Calculated properties

Calculations on hafnium oxide (space group C2/m) (+1.6% (100) biaxial strain) with vdW-DF2 yield an average electron effective mass of 1.93 mₑ.

Calculations on SnGeSi2O8 (space group Immm) (+4.5% shear strain between [001] and [100]) with MACE-MPA-0 (machine-learned potential) yield a strain energy of 6.347 meV/atom and a shearing stress (τ) of 4.713 GPa.

Calculations on cubic double perovskite strontium aluminum tantalate with GLLB-SC yield a calculated Eg of 6.13 eV.

With optB86b-vdW, we obtain for SnCdS2 (space group P4mm) (remark: doubtful) a D(E) averaged from about 0.2 eV below to about 0.2 eV above EF of 0.133 states/eV per atom.

As measured, unstrained Ga2PAs (alloy, F-43m) has a band gap of 2.0 eV (300 K). With HSE06@PBE, we obtain for Ga2PAs (space group Pmc21) (uniaxial strain ∥ [010]: +1.2%) a calculated Eg of 1.50 eV.

Calculations on FeNi3CuAl3 (space group P4mm) with PET-OMat-S (machine-learned potential) yield an elastic modulus C44 of 118.5 GPa and a ν_VRH of 0.318.

With DFT (PBE), we obtain for WNb2TaP4 (space group R3m) a D(E) averaged from about 0.2 eV below to about 0.2 eV above EF of 0.856 states/eV per atom.

With DFT (PBE), we obtain for PtFeGd (space group Imma) (-1.2% (001) biaxial strain) a magnetic moment per atom of 3.05 μB/atom.